Calculated properties

| compound | symmetry | case | theory | remark | highest phonon wavenumber at q = 0 (without LO–TO splitting) [cm^-1] | experiment |
|---|---|---|---|---|---|---|
| Al3As2Sb | P3m1 | - | SevenNet-l3i5 (machine-learned potential) | without LO-TO splitting | 348 | - |
| MgSiN2 | R3m | - | PBE+D3(BJ) | without LO-TO splitting | 1049 | MgSiN2 (wurtzite-derived orthorhombic, Pna21): highest zone-centre phonon = 1026 cm⁻¹ (powder, Raman) |
| Pb2SnSe3 | P-3m1 | - | MACE-MPA-0 (machine-learned potential) | without LO-TO splitting | 162 | - |
| zincblende AlN | - | - | rSCAN | without LO-TO splitting | 669 | AlN (F-43m): highest zone-centre phonon = 646 cm⁻¹ (film, infrared spectroscopic ellipsometry) |
| Sn₃TiS₄Te₄ | C2/m, monoclinic | - | MACE-MPA-0 (machine-learned potential) | without LO-TO splitting | 277 | - |
| Ge2S3Se | P3m1 | - | MACE-MPA-0+D3(BJ) (machine-learned potential) | without LO-TO splitting | 343 | - |
| ZB GaAs | - | +4.5% strain applied along the [110] axis | bond-order (force field) | without LO-TO splitting | 298 | unstrained GaAs (F-43m): highest zone-centre phonon = 269.1 cm⁻¹ (polycrystal, 295 K, micro-Raman) |
| ZrSi | Cmmm, orthorhombic | fixed TiSi cell | DFT (LDA) | without LO-TO splitting | 451 | - |
| ScLiS₂ | P6̄m2, hexagonal | - | MACE-MPA-0 (machine-learned potential) | without LO-TO splitting | 271 | - |
| galena (PbS) | Fm-3m | +3.6% shear strain between [001] and [110] | r2SCAN+SOC | without LO-TO splitting | 28 | unstrained PbS (Fm-3m): highest zone-centre phonon = 65 cm⁻¹ (at 300 K) |
| rocksalt SnSe | Fm3̄m, cubic | -1.5% strain applied along the [001] axis | DFT (LDA) | without LO-TO splitting | 74 | - |
| CuI | - | nanosheet | DFT (LDA) | without LO-TO splitting | 196 | - |